## EuAuAs [P6_3/mmc]
SOGGA11 results
N(E) within ~0.4 eV of E_F: 2.489 states/eV per atom
spin polarization P close to the Fermi level: 94.39 %
max. atomic spin moment m_s: 6.508 μ_B

## VIrNiSi3 [R3m]
HSE06 results
ΔE_f: -0.5 eV per atom

## CrFeSi2 [Fm-3m]
LDA results
remark: doubtful
average volume per atom: 11 A^3/atom

## GaAlO2 [R-3m]
LDA results
N(E) within ~0.4 eV of E_F: 0.036 states/eV per atom

## PdPtSe4 [Pca2_1], 2:2 superlattice
r²SCAN results
average volume per atom: 20 A^3/atom

## TaNbPd [P4/nbm], 2:2 superlattice
LDA results
N(E) within ~0.4 eV of E_F: 0.917 states/eV per atom

## CoNiCuSn [Amm2], 1:1 superlattice
vdW-DF-cx results
N(E) within ~0.4 eV of E_F: 0.926 states/eV per atom
max. atomic spin moment m_s: 0.009 μ_B

## Zr6FeSe2 [P-62m]
r²SCAN+rVV10 results
N(E) within ~0.4 eV of E_F: 0.745 states/eV per atom

## Y4CdPdAg2 [P4/mmm], 1 + 1 superlattice
PBEsol results
ΔE_f: -0.5 eV per atom

## La2Y2GePTe2 [Cmmm], 3:3 superlattice
r²SCAN results
average volume per atom: 29 A^3/atom

## ordered Sn0.5Ge0.5O2 [Cmmm]
PBEsol results
m_e*: 0.18 m₀

## PdPtSi [P6_3mc]
PBEsol results
N(E) within ~0.4 eV of E_F: 0.302 states/eV per atom

## AgAuGa2S4 [I-4], 1:1 superlattice
PBEsol results
volumetric mass density: 5.612 g/cc
average distance from each atom to its closest neighbor: 2.356 Å
lattice parameter a: 5.640 Å
unit-cell edge length c: 10.65 Å
average distance d_avg from Ag to the 4 nearest atoms: 2.494 Å
average distance d_avg from Au to the 4 nearest atoms: 2.485 Å

## MnP-type palladium monosilicide [Pnma]
SCAN results
remark: doubtful: it includes the strain energy of another functional's geometry
ΔE_f: -0.6 eV per atom
expt.: formation enthalpy = -57.7 kJ/mol (298 K)

## aluminum antimonide [P4_2/mnm]
HSE06 results
average volume per atom: 31 A^3/atom
expt.: AlSb (F-43m): volume = 28.86 Å³/atom (diffraction)

## LaTaFeSn2 [Cmme], 1 + 1 superlattice
SevenNet-l3i5 (machine-learned potential) results
average volume per atom: 23 A^3/atom